Fe$_2$SrBaO$_6$ (space group P4/mmm, #123), +6.75% shear deformation between [001] and [100] / r2SCAN meta-GGA / magnetization M 0.8 μB per atom
β-trilithium tantalate / r2SCAN meta-GGA (remark: doubtful: the cell isn't fully relaxed) / calculated electronic band gap 5.1 eV [measured: smallest direct gap = 4.85 eV (diffuse reflectance)]